Calculated properties

Calculations on hexagonal aluminium nitride (AlN) (P6_3mc, no. 186) (wurtzite structure, under a constant hydrostatic pressure of 8 GPa) with PBEsol yield a unit-cell parameter a of 3.079 angstrom and a c of 4.914 angstrom.

With PBEsol, we obtain for Mg+Ta co-substituted rocksalt AlN (cation-site fractions: 25% Mg, 12.5% Ta) (stress-free, one quasi-random Al30Mg12Ta6N48 cell) (remark: not checked against measurements) an a lattice parameter of 4.176 angstrom.

With r²SCAN+rVV10, we obtain for the 180° domain wall parallel to (11-20) in Al0.167Ga0.833N (wurtzite, P6_3mc) (the armchair inversion boundary, one random arrangement of 240 sites) a single-domain lattice parameter a of 3.164 angstrom and a c-axis length of the single-domain crystal of 5.145 angstrom.

With PBEsol, we obtain for perovskite-phase SrTiO3 with Ba occupying 1 of the Sr sites in 4 formula units ((001) film at +2% biaxial strain, space group Pm, pseudocubic axes a ≤ b) (remark: not checked against measurements; functionals give different space groups; for one orientation of the dopants) a unit cell parameter a of 3.996 angstrom, a unit cell parameter b of 3.996 angstrom, a c of 3.858 angstrom, a volume per f.u. of 61.60 Å³ and a mean interoctahedral B–X–B bond angle of 171.1 deg.

With PBEsol, we obtain for the Ruddlesden-Popper phase Sr4Ti3O10 with 1 Zr substituted for Ti in a cell of 2 formula units (stress-free, space group C2/m, the ideal Ruddlesden-Popper cell's axes a ≤ b) (remark: not checked against measurements) a unit cell parameter a of 3.908 angstrom, a unit cell parameter b of 3.908 angstrom, a c of 28.330 angstrom, a volume per f.u. of 216.33 Å³ and a mean interoctahedral B–X–B bond angle of 172.5 deg.

Calculations on layered hexagonal phase of GaN with a gadolinium cation fraction of 16.7%, constrained to stay flat (stress-free, one quasi-random Ga40Gd8N48 cell) with PBEsol (remark: not checked against measurements) yield an a lattice parameter of 3.431 angstrom and a lattice parameter c of 4.780 angstrom.

With r²SCAN+rVV10, we obtain for zinc blende GaN co-doped with 16.7% Zn and 16.7% Hf on the cation sites (stress-free, one quasi-random Ga32Zn8Hf8N48 cell) (remark: not checked against measurements) an a lattice parameter of 4.578 angstrom.

Calculations on rutile-structured TiO2 with Ta-for-Ti and N-for-O substitutions (2 and 2, respectively, per 8-f.u. supercell) (lowest arrangement found, stress-free, space group P1, the ideal rutile cell's axes a ≤ b) with PBEsol (remark: not checked against measurements) yield a unit cell parameter a of 4.656 angstrom, a unit cell parameter b of 4.656 angstrom, a c of 2.983 angstrom, a volume per f.u. of 32.32 Å³ and a maximum lattice angle deviation from 90° of 0.1 deg.

Calculations on Ni2HfGa (Fm-3m) with r2SCAN yield a unit-cell parameter a of 6.023 angstrom. Experiment gives it a = 6.045 Å (diffraction).

With PBEsol, we obtain for Ga–Sc co-doped polar o-phase ZrO2 (Pca2_1) with Ga on 6.25% and Sc on 6.25% of cation sites, compensated by vacancies on 3.12% of O sites (stress-free, one quasi-random Zr28Ga2Sc2O62 cell) (remark: not checked against measurements; the polar phase is strongly distorted) an a lattice parameter of 5.244 angstrom, a b-axis lattice parameter of 5.053 angstrom and a lattice parameter c of 5.070 angstrom.

Calculations on wurtzite AlN with Mg on 8.33% of the cation sites and Hf on 8.33% of the cation sites ((0001) film at +3% biaxial strain, one quasi-random Al40Mg4Hf4N48 cell) with r2SCAN (remark: not checked against measurements) yield an a lattice parameter of 3.270 angstrom and a lattice parameter c of 4.882 angstrom.

Calculations on scandium-doped wurtzite GaN (16.7% of cation sites) with dopants only in alternate basal planes (stress-free, Ga40Sc8N48 cell) with PBEsol yield an a lattice parameter of 3.237 angstrom and a lattice parameter c of 5.211 angstrom.

Calculations on Bi-substituted polar orthorhombic HfO2 with Bi on 12.5% of cation sites and 3.12% of the O sites vacant to compensate it (stress-free, one quasi-random Hf28Bi4O62 cell) with PBEsol (remark: not checked against measurements) yield an a lattice parameter of 5.311 angstrom, a b-axis lattice parameter of 5.074 angstrom and a lattice parameter c of 5.101 angstrom.

With HSE06, we obtain for wurtzite-type GaN with indium substituted on 25% of the cation sites (stress-free, one quasi-random Ga36In12N48 cell) (remark: not checked against measurements) an a lattice parameter of 3.272 angstrom and a lattice parameter c of 5.304 angstrom.

Calculations on (Ca, Zr)-codoped w-AlN with Ca on 12.5% and Zr on 12.5% of cation sites (stress-free, one quasi-random Al36Ca6Zr6N48 cell) with r2SCAN (remark: not checked against measurements) yield an a lattice parameter of 3.267 angstrom and a lattice parameter c of 5.090 angstrom.

With LDA, we obtain for wurtzite-type AlN with lanthanum substituted on 16.7% of the cation sites ((0001) film at +3% biaxial strain, one quasi-random Al40La8N48 cell) (remark: not checked against measurements) an a lattice parameter of 3.321 angstrom and a lattice parameter c of 5.030 angstrom.

Calculations on Sc-substituted polar orthorhombic HfO2 with Sc on 12.5% of cation sites and 3.12% of the O sites vacant to compensate it ((111) film at 0% biaxial strain, one quasi-random Hf28Sc4O62 cell) with r²SCAN+rVV10 (remark: not checked against measurements) yield an a lattice parameter of 5.198 angstrom, a b-axis lattice parameter of 5.035 angstrom and a lattice parameter c of 5.066 angstrom.

Calculations on Sr-substituted polar orthorhombic ZrO2 with Sr on 6.25% of cation sites and 3.12% of the O sites vacant to compensate it ((001) film at +2% biaxial strain, one quasi-random Zr30Sr2O62 cell) with r²SCAN+rVV10 (remark: not checked against measurements) yield an a lattice parameter of 5.399 angstrom, a b-axis lattice parameter of 5.168 angstrom and a lattice parameter c of 5.073 angstrom.

With r²SCAN+rVV10, we obtain for layered h-GaN (constrained to planar sheets) (clamped to the wurtzite phase's (0001) plane at +3% biaxial strain) (remark: not checked against measurements) an a lattice parameter of 3.272 angstrom and a lattice parameter c of 4.775 angstrom.

With r²SCAN+rVV10, we obtain for polar orthorhombic (Pca21) ZrO2 with Sb on 18.8% of the cation sites and compensating vacancies on 4.69% of the O sites (stress-free, one quasi-random Zr26Sb6O61 cell) (remark: not checked against measurements) an a lattice parameter of 5.347 angstrom, a b-axis lattice parameter of 5.101 angstrom and a lattice parameter c of 5.137 angstrom.

With r²SCAN+rVV10, we obtain for layered hexagonal AlN co-doped with 25 cat% Zn and 12.5 cat% V, held flat (stress-free, one quasi-random Al30Zn12V6N48 cell) (remark: not checked against measurements) an a lattice parameter of 3.311 angstrom and a lattice parameter c of 4.308 angstrom.

Calculations on cation-codoped polar orthorhombic ZrO2 containing Y (6.25% of cation sites) and Ta (6.25% of cation sites) ((001) film at +2% biaxial strain, one quasi-random Zr28Y2Ta2O64 cell) with PBEsol (remark: not checked against measurements) yield an a lattice parameter of 5.366 angstrom, a b-axis lattice parameter of 5.160 angstrom and a lattice parameter c of 5.019 angstrom.

Calculations on an anatase TiO2 supercell of 8 formula units with 1 Pb substituting for Ti and 2 F for O (lowest arrangement found, stress-free, space group P-42m, the ideal anatase cell's axes a ≤ b) with r²SCAN+rVV10 (remark: not checked against measurements) yield a unit cell parameter a of 3.788 angstrom, a unit cell parameter b of 3.788 angstrom, a c of 10.560 angstrom and a volume per f.u. of 37.88 Å³.

Calculations on perovskite SrTiO3 with 2 substitutional In_Ti and 1 V_O in 4 formula units (lowest arrangement found, stress-free, space group Cm, pseudocubic axes a ≤ b ≤ c) with PBEsol (remark: not checked against measurements) yield a unit cell parameter a of 3.966 angstrom, a unit cell parameter b of 4.048 angstrom, a c of 4.086 angstrom, a volume per f.u. of 65.56 Å³, a mean interoctahedral B–X–B bond angle of 157.4 deg and a maximum lattice angle deviation from 90° of 2.0 deg.

With r2SCAN, we obtain for layered hexagonal phase of GaN with a scandium cation fraction of 8.33%, constrained to stay flat (clamped to the wurtzite phase's (0001) plane at +3% biaxial strain, one quasi-random Ga44Sc4N48 cell) (remark: not checked against measurements) an a lattice parameter of 3.309 angstrom and a lattice parameter c of 4.771 angstrom.

With RPBE, we obtain for η2-CuAl (C2/m, no. 12) a unit-cell parameter a of 12.2163 angstrom, a unit-cell parameter b of 4.140 angstrom and a c of 6.9902 angstrom.

With r2SCAN, we obtain for the rock-salt phase of AlN containing 18.8 at.% Ca (cation basis) with a compensating N-site vacancy fraction of 6.25% (stress-free, one quasi-random Al39Ca9N45 cell) (remark: not checked against measurements) an a lattice parameter of 4.279 angstrom.

Calculations on Pca2₁ ZrO2 with 6.25% Ti on the cation sites ((111) film at 0% biaxial strain, one quasi-random Zr30Ti2O64 cell) with PBEsol (remark: not checked against measurements) yield an a lattice parameter of 5.251 angstrom, a b-axis lattice parameter of 5.027 angstrom and a lattice parameter c of 5.052 angstrom.

Calculations on wurtzite Al0.67Sc0.33N with Be on 18.8% of the cation sites and compensating vacancies on 6.25% of the N sites (stress-free, one quasi-random Al23Sc16Be9N45 cell) with r²SCAN+rVV10 (remark: not checked against measurements) yield an a lattice parameter of 3.300 angstrom and a lattice parameter c of 4.757 angstrom.

With PBEsol, we obtain for perovskite PbTiO3 ((001) film at +1% biaxial strain, space group Amm2, pseudocubic axes a ≤ b) (remark: not checked against measurements) a unit cell parameter a of 4.031 angstrom, a unit cell parameter b of 4.031 angstrom, a c of 3.854 angstrom, a volume per f.u. of 62.61 Å³ and a mean interoctahedral B–X–B bond angle of 166.2 deg.

With r²SCAN+rVV10, we obtain for polar o-phase (Pca21) ZrO2 containing uncompensated O vacancies at a site concentration of 1.56% ((001) film at 0% biaxial strain, Zr32O63 cell) (remark: not checked against measurements) an a lattice parameter of 5.270 angstrom, a b-axis lattice parameter of 5.061 angstrom and a lattice parameter c of 5.074 angstrom.

Calculations on wz-ZnO alloyed with S at an anion fraction of 4.17% (stress-free, Zn48O46S2 cell) with LDA (remark: not checked against measurements) yield an a lattice parameter of 3.209 angstrom and a lattice parameter c of 5.190 angstrom.